D022 Pt3V (I4/mmm, no. 139) by PBE+D3 (remark: in its own antiferromagnetic order) → net spin moment 0.00 μB per atom [expt.: saturation moment per atom = 0.025 μB (4.2 K, high-field magnetization to 150 kOe)]
delafossite palladium cobalt oxide (R-3m, no. 166) by rVV10 → K0 198 GPa [expt.: bulk modulus = 224 GPa (delafossite, 3rd-order Birch-Murnaghan fit, high-pressure XRD)]
orthorhombic gadolinium orthoaluminate by LDA → volume 10.0 Å³/atom [expt.: volume = 10.38 Å³/atom (295 K, diffraction)]
antifluorite dipotassium monosulfide by HSE06 → volume 34.0 Å³/atom [expt.: volume = 33.65 Å³/atom (diffraction)]
Th2Se5 (Pbcn, no. 60), geometry optimized with r2SCAN by mBJ → theoretical band-gap energy 1.02 eV
Rh2S3 (Pbcn) by HSE06 → lattice constant a 8.441 Å, cell length b 5.969 Å, c lattice constant 6.132 Å [expt.: a = 8.462, b = 5.985, c = 6.138 Å (diffraction, on the paper's own axes)]
AlB2-type ScB2 (P6/mmm) by MACE-MPA-0 (a learned potential that was trained on PBE), at its own relaxed structure and not DFT's → ΔEf -0.86 eV atom⁻¹ [expt.: formation enthalpy = -307 kJ/mol (AlB2 type, solution calorimetry)]
CdTbCsSe3 (Cmcm, no. 63), cell and ions relaxed in r2SCAN+rVV10 by CAM-B3LYP (remark: 4f levels left out) → theoretical band-gap energy 5.68 eV [expt.: band gap = 2.67 eV (single crystal, (010) face)]
scheelite-type strontium molybdate(VI) by r2SCAN (remark: the highest polar mode's) → transverse optical phonon frequency at the Γ point 813 1/cm
dipotassium disilicate (Cc, no. 9) by PBE → lattice constant a 16.819 Å, cell length b 11.404 Å, c lattice constant 10.127 Å, unit cell parameter beta 116.65 deg
rock-salt silver monochloride (Fm-3m, no. 225), geometry optimized with r2SCAN by HSE06 (remark: on the structure from r²SCAN, of the electrons alone, at long wavelengths) → refractive index n 2.05, double refraction 0.000 [expt.: refractive index = 2.0224 (cubic, at 1000 nm)]
half-Heusler SnIrMn by rVV10 → volume 19.8 Å³/atom [expt.: volume = 19.69 Å³/atom (diffraction)]
cobalt monophosphide (Pnma, no. 62) by revTPSS → ΔEf -0.63 eV atom⁻¹ [expt.: formation enthalpy = -30 kcal/mol, or -0.65 eV/atom (orthorhombic, 298 K)]
Pb7Bi4Se13 (C2/m), on the r2SCAN+rVV10 structure by G₀W₀@HSE06 → theoretical band-gap energy 1.01 eV [expt.: optical gap = 0.23 eV (at an unstated temperature, by diffuse reflectance)]
CsSbS2 (P2_1/c, no. 14) by vdW-DF3-opt2 → ΔEf -0.81 eV atom⁻¹
KEuGeS4 (P21) by rev-vdW-DF2 (remark: without LO-TO splitting) → highest optical phonon frequency at Γ 393 1/cm
Bi2Fe4O9 (Pbam) by B3LYP (remark: in its own antiferromagnetic order) → net spin moment 0.00 μB per atom
uranium(II) oxide (Fm-3m, no. 225) by revPBE → volume 14.6 Å³/atom [expt.: volume = 14.89 Å³/atom (diffraction)]
indium orthovanadate-III by B3LYP → lattice constant a 5.759 Å, cell length b 8.695 Å, c lattice constant 6.734 Å [expt.: a = 5.758, b = 8.53, c = 6.587 Å (powder X-ray diffraction, on the paper's own axes)]
pyrochlore yttrium dititanate by r²SCAN+D3 → ΔEf -3.68 eV atom⁻¹ [expt.: formation enthalpy = -3.65 eV/atom (powder, 298.15 K, oxide melt solution calorimetry)]
cubic scandium sesquioxide (Ia-3, no. 206) by BEEF-vdW → ΔEf -3.59 eV atom⁻¹ [expt.: formation enthalpy = -1910.6 kJ/mol]
LuCoC2 (Amm2) by r²SCAN+rVV10 → volume 11.2 Å³/atom
B2 AgMg by optB88-vdW → lattice constant a 3.316 Å [expt.: a = 3.305 Å (CsCl type (B2))]
geikielite (magnesium titanium trioxide) (R-3, no. 148) by r2SCAN → volume 10.2 Å³/atom [expt.: volume = 10.25 Å³/atom (diffraction)]
Pb2Pd (I4/mcm, no. 140) by PBE+D3 → lattice constant a 6.918 Å, c lattice constant 5.823 Å [expt.: a = 6.859, c = 5.838 Å]
In4Ba5Te4S7 (Imm2, no. 44) by r²SCAN+rVV10 → crystal cohesive energy 4.23 eV atom⁻¹
tetragonal perovskite lead(II) titanate by HSE06+D3 → ΔEf -2.40 eV atom⁻¹ [expt.: formation enthalpy = -286.5 kcal/mol (distorted CaTiO3 type, 298 K)]
europous fluoride (Fm-3m, no. 225) by r2SCAN → crystal cohesive energy 5.39 eV atom⁻¹
cristobalite-like boron orthophosphate by B3LYP → high-frequency relative permittivity 2.43 [expt.: electronic permittivity = 2.7 (tetragonal I-4, single crystal, in the basal plane, 300 K, FTIR reflectivity)]
AgTe (Pnma) by PBE → lattice constant a 20.117 Å, c lattice constant 4.837 Å [expt.: a = 20.1, b = 8.882, c = 4.614 Å (diffraction, on the paper's own axes)]
rock-salt zirconium(III) nitride (Fm-3m, no. 225) by OFR2 → ΔEf -1.94 eV atom⁻¹ [expt.: formation enthalpy = -87 kcal/mol (298 K)]
Ga2Ru (Fddd, no. 70) by BEEF-vdW, with its ensemble's spread → ΔEf -0.37 eV atom⁻¹ [expt.: formation enthalpy = -123 kJ/mol (give or take 0.017, by direct synthesis calorimetry)]